DFT results

According to r2SCAN meta-GGA, fcc Co (nonmagnetic calculation) has a DOS near EF (about ±0.4 eV) of 2.030 states/eV per atom, a ħω_p (directional average) of 8.194 eV, a ρ × λ (directional average) of 2.814 10⁻¹⁶ Ω m² and a relative energy (reference: run with ferromagnetic initial moments) of 495.8 meV per Co atom. Experimentally, Co (P63/mmc) has a plasma energy of 3.97 eV (Drude fit by eye to infrared optical constants) and a product of resistivity and mean free path of 12.2 10⁻¹⁶ Ω m² (film, by Fuchs' model, Fuchs-Sondheimer fit of resistivity against thickness).

According to DFT (PBEsol), trigonal Li18Ga5Si3 in P3m1, No. 156 has a DOS near EF (about ±0.4 eV) of 0.298 states/eV per atom.